AsGaInP (P-4m2, no. 115), (4,4) superlattice by DFT-PBE → theoretical density 4.820 g/cm³, mean nearest-neighbour distance 2.512 angstrom, cell parameter a 4.128 angstrom, lattice constant c 23.49 angstrom, average nearest-neighbor distance around Ga (CN = 4) 2.471 angstrom, average nearest-neighbor distance around In (CN = 4) 2.599 angstrom
NbS4Se4TaW2 (Pm, no. 6), (2,2) superlattice by r2SCAN+D3(BJ) → theoretical density 7.490 g/cm³, mean nearest-neighbour distance 2.460 angstrom, cell parameter a 5.745 angstrom, b-axis length 3.318 angstrom, lattice constant c 25.29 angstrom, β angle of the conventional unit cell 92.97 °
Cs2PtC2 (P-3m1) by DFT (r2SCAN) → theoretical density 5.484 g/cm³, mean nearest-neighbour distance 2.236 angstrom, cell parameter a 5.703 angstrom, lattice constant c 5.213 angstrom, average nearest-neighbor distance around Pt (CN = 2) 1.972 angstrom [lab value: a = 5.63, c = 5.229 Å (diffraction)]
Pb2HfTiN4 (Cm), 1 + 1 superlattice by DFT-PBEsol → theoretical density 8.707 g/cm³, mean nearest-neighbour distance 2.032 angstrom, cell parameter a 9.749 angstrom, b-axis length 6.022 angstrom, lattice constant c 5.406 angstrom, β angle of the conventional unit cell 123.1 °
Al2As2In2PSb (Pmm2, no. 25), (2,2) superlattice by DFT-PBE → theoretical density 4.485 g/cm³, mean nearest-neighbour distance 2.540 angstrom, cell parameter a 4.251 angstrom, b-axis length 17.01 angstrom, lattice constant c 6.004 angstrom, average nearest-neighbor distance around Sb (CN = 4) 2.719 angstrom
rock-salt AgCl (Fm-3m) by DFT-PBEsol → theoretical density 5.889 g/cm³, mean nearest-neighbour distance 2.724 angstrom, cell parameter a 5.448 angstrom, average nearest-neighbor distance around Ag (CN = 6) 2.724 angstrom [lab value: density = 5.56 g/cm³ (single crystal, 293 K), a = 5.549 Å (chlorargyrite, rock salt, 299 K, X-ray diffraction)]
CNTa2Ti2 (Cmm2, no. 35), (2,2) superlattice by DFT-PBE → theoretical density 10.06 g/cm³, mean nearest-neighbour distance 2.109 angstrom, cell parameter a 7.069 angstrom, b-axis length 7.260 angstrom, lattice constant c 6.222 angstrom, average nearest-neighbor distance around N (CN = 6) 2.124 angstrom
CGePb4Sn2 (P-4m2, no. 115), (2,2) superlattice by DFT-PBEsol → theoretical density 7.711 g/cm³, mean nearest-neighbour distance 2.651 angstrom
Be8CdCu2Mg (P-4m2, no. 115), (2,2) superlattice by DFT-PBE → theoretical density 4.486 g/cm³, mean nearest-neighbour distance 2.318 angstrom, cell parameter a 4.432 angstrom, lattice constant c 12.66 angstrom, average nearest-neighbor distance around Cd (CN = 16) 2.649 angstrom, average nearest-neighbor distance around Mg (CN = 16) 2.627 angstrom
B2 rubidium bromide by DFT (r2SCAN) → theoretical density 3.904 g/cm³, mean nearest-neighbour distance 3.575 angstrom, cell parameter a 4.128 angstrom, average nearest-neighbor distance around Rb (CN = 8) 3.575 angstrom [lab value: RbBr (Fm-3m): density = 3.36 g/cm³]
L12 Ni3Pt by DFT-PBE → theoretical density 12.63 g/cm³, mean nearest-neighbour distance 2.584 angstrom, cell parameter a 3.654 angstrom, average nearest-neighbor distance around Pt (CN = 12) 2.584 angstrom [lab value: a = 3.67 Å (cP4)]
AlC2GaNb4 (P-6m2, no. 187), (3,3) superlattice by DFT-PBE → theoretical density 7.013 g/cm³, mean nearest-neighbour distance 2.351 angstrom, cell parameter a 3.126 angstrom, lattice constant c 41.33 angstrom, average nearest-neighbor distance around Ga (CN = 12) 2.983 angstrom, average nearest-neighbor distance around Al (CN = 12) 3.001 angstrom